Simulation summary

TbYNi₄ (space group F4̄3m, cubic), +2% biaxial strain in (001), no Poisson relaxation
functional: PBEsol
calculated energy gap: 0.00 eV

CdHgZnS3 (space group Imm2), +4.5% shear strain between [001] and [100]
functional: PBE
calculated energy gap: 0.55 eV

CoTaSe₂Te₂ (space group P6̄m2, hexagonal)
functional: LDA
density of states within about 0.2 eV of the Fermi energy: 0.867 states/eV per atom

ordered Si₀.₅Sn₀.₅ (space group C2/c, monoclinic), biaxial ε_∥ = +0.5%, (001) plane
functional: GFN1-xTB (tight binding)
lowest q = 0 optical phonon frequency ν_opt (minus sign if imaginary): 21.53 cm-1

WBiI (space group P6̄m2, hexagonal), under 1 GPa pressure
functional: rev-vdW-DF2
a-axis lattice constant: 3.380 Å
lattice parameter c: 15.13 Å
ρ_calc: 11.54 g/cc
mean nearest-neighbour (NN) spacing: 2.860 Å
smallest first-neighbour distance of tungsten: 2.825 Å
maximum first-shell bond length around tungsten: 2.895 Å

Ru₃Rh₂ (space group C2/m, monoclinic)
functional: PBE
smallest first-neighbour distance of ruthenium: 2.597 Å
maximum first-shell bond length around ruthenium: 2.762 Å

double perovskite MgBa₂TeO₆
functional: GW (G0W0@PBE)
calculated min. direct gap: 4.233 eV

CdSnTe₂ (space group P6̄m2, hexagonal)
functional: r2SCAN+rVV10
calculated energy gap: 0.00 eV

Si-III
functional: PBEsol
a-axis lattice constant: 6.605 Å
ρ_calc: 2.590 g/cc
mean nearest-neighbour (NN) spacing: 2.335 Å
smallest separation between any silicon atom and another atom: 2.335 Å
observed: a = 6.628 Å (polycrystal, X-ray diffraction), density 2.559 g/cm³ (Si-III (gamma), cubic, metastable, after pressure release)

GaAl3N4 (space group P-4m2)
functional: GW (G0W0@PBE)
calculated energy gap: 4.54 eV
observed: Al0.75Ga0.25N (alloy, wurtzite, P63mc): band gap 5.25 eV (film, 300 K, deep-UV photoluminescence)

L12 Ni₃Pd
functional: EAM (force field)
lowest q = 0 optical phonon frequency ν_opt (minus sign if imaginary): 160.2 cm-1

ordered GaP₀.₂Sb₀.₈ (space group R3m, rhombohedral)
functional: PBE
calculated energy gap: 0.00 eV